Computed values

hexagonal intermetallic SrLaIn<sub>4</sub> (P-6m2)
functional: r2SCAN meta-GGA
volume: 29.9 A^3/atom

VRu3Si2 (P-3m1), double counting: fixed, bands: r2scan, kelvin: 600
functional: r2SCAN+DMFT at 600 K with a fixed double counting, paramagnetic
DMFT-calculated electronic gap of the paramagnet: 0.0 eV
largest screened local moment along one axis from paramagnetic DMFT: 0.74 μ_B
largest equal-time local moment along one axis in DMFT: 1.89 μ_B

monoclinic bismuth indium tungsten selenide BiInWSe<sub>5</sub> (P2<sub>1</sub>/c)
functional: r2SCAN+rVV10
calculated E<sub>g</sub>: 0.40 eV

hexagonal barium magnesium oxide Ba<sub>3</sub>MgO<sub>4</sub> (P-6m2)
functional: r2SCAN meta-GGA
magnetic moment per atom: 0.00 μ_B/atom

α-trimagnesium diarsenide
functional: r2SCANh
volume: 23.5 A^3/atom
measured: volume = 23.43 Å³/atom (diffraction)

hexagonal BaY<sub>2</sub>MnHPO<sub>2</sub>F<sub>2</sub> (P6<sub>3</sub>mc)
functional: r2SCAN meta-GGA
largest site-resolved magnetic moment: 3.31 μ_B
net magnetization: 0.00 T
energy by which FM order is favored over the best competing order: -225.6 meV per magnetic atom

Sr2Ag2O3 (Cc)
functional: r2SCAN meta-GGA
volumetric mass density: 5.46 g/cm³
decomposition energy ΔE<sub>d</sub> (compound minus competing phases): 133 meV/atom
crystal binding energy relative to isolated atoms: 4.23 eV/atom

orthorhombic intermetallic VPdAu (Imm2)
functional: DFT-LDA
volumetric mass density: 13.77 g/cm³
decomposition energy ΔE<sub>d</sub> (compound minus competing phases): -31 meV/atom
electronic DOS g(E<sub>F</sub>): 0.70 per eV per atom

hexagonal gallium iron oxide (FeGaO<sub>3</sub>) (P6<sub>3</sub>/mmc), (21-30) surface
functional: r2SCAN+U
surface energy σ: 1.15 J/m^2

cubic distrontium germanide (Sr<sub>2</sub>Ge) (Fm-3m), (3 3 1) surface
functional: r2SCAN meta-GGA
surface energy σ: 0.57 J/m^2

Sc3N (P63/mmc)
functional: r2SCAN meta-GGA
remark: the magnetic order is undecided
largest site-resolved magnetic moment: 0.45 μ_B
net magnetization: 0.17 T
magnitude of the spin polarisation of the Fermi-level density of states: 13 %
energy by which FM order is favored over the best competing order: 0.0 meV per magnetic atom

rhombohedral nickel molybdenum nitride NiMoN<sub>2</sub> (R3m)
functional: r2SCAN meta-GGA
shear modulus G: 155 GPa
Young's modulus: 394 GPa

monoclinic Ti<sub>2</sub>Si<sub>2</sub>O<sub>7</sub> (C2/m)
functional: r2SCAN+U
calculated E<sub>g</sub>: 2.05 eV

HfV2Co (P4mm)
functional: r2SCAN meta-GGA
E<sub>form</sub>: -0.15 eV/atom

tetragonal rubidium copper carbide RbCuC<sub>2</sub> (P4/mmm)
functional: r2SCAN meta-GGA
magnetic moment per atom: 0.00 μ_B/atom

orthorhombic K<sub>4</sub>(CN)<sub>2</sub>S (Pbam)
functional: HSE06 hybrid DFT
calculated E<sub>g</sub>: 3.65 eV

monoclinic indium aluminum telluride In<sub>2</sub>AlTe<sub>3</sub> (C2/m), light: sun, lifetime: 1, gap: HSE06, bands: semilocal
functional: AMSET (on r2SCAN's bands)
μ<sub>n</sub> in the cell: 162.6 cm²/Vs
hole mobility (μ<sub>h</sub>) of the cell's absorber: 74.2 cm²/Vs

hexagonal LiCaSeI (P6<sub>3</sub>mc)
functional: HSE06 hybrid DFT
calculated E<sub>g</sub>: 4.23 eV

tetragonal intermetallic Ti<sub>2</sub>MoCo<sub>4</sub>Al (P4/mmm)
functional: r2SCAN meta-GGA
volume: 13.0 A^3/atom

trigonal scandium titanium tin oxide Sc<sub>2</sub>TiSnO<sub>6</sub> (P-3)
functional: r2SCAN+rVV10
E<sub>form</sub>: -3.23 eV/atom

HfGeAs2 (Pmmn), no spin
functional: r2SCAN+rVV10
volumetric mass density: 8.85 g/cm³
crystal binding energy relative to isolated atoms: 4.81 eV/atom
electronic DOS g(E<sub>F</sub>): 0.264 per eV per atom

rhombohedral tin monotelluride (SnTe) (R-3m)
functional: r2SCAN+rVV10
incompressibility: 25 GPa
measured: SnTe (cubic, Fm-3m): bulk modulus = 43.5 GPa (300 K)

orthorhombic NaBi<sub>2</sub>SbO<sub>6</sub> (Pbcn), no spin
functional: r2SCAN+rVV10
E<sub>form</sub>: -1.59 eV/atom

Ge5Se4S (R-3m)
functional: r2SCAN+rVV10
magnetic moment per atom: 0.00 μ_B/atom

Cs2TlNiBr3Cl3 (I4/mmm)
functional: r2SCAN meta-GGA
shear modulus G: 12 GPa
Young's modulus: 31 GPa

triclinic gallium carbide Ga<sub>2</sub>C (P-1)
functional: r2SCAN meta-GGA
E<sub>form</sub>: 0.03 eV/atom

ScIrH6 (R-3m)
functional: r2SCAN meta-GGA
remark: the crystal is unstable
decomposition energy per H<sub>2</sub> released: -0.54 eV per molecule

γ′-TiCo<sub>3</sub>
functional: r2SCAN meta-GGA
E<sub>form</sub>: -0.16 eV/atom

trigonal barium ruthenium oxide BaRu<sub>2</sub>O<sub>6</sub> (P-31m)
functional: r2SCAN meta-GGA
E<sub>form</sub>: -1.67 eV/atom

cubic intermetallic ScNiCuAl (F-43m)
functional: the RPA on formation and cohesion (on r2SCAN's orbitals)
random-phase-approximation (RPA) formation energy: -0.50 eV/atom
cohesive energy in the random-phase approximation: 4.17 eV/atom

Co2Ge2Nd (#139)
functional: r2SCAN meta-GGA
shear modulus G: 72 GPa
Young's modulus: 178 GPa

SiNF (Pca21), no spin
functional: r2SCAN+rVV10
E<sub>form</sub>: -2.23 eV/atom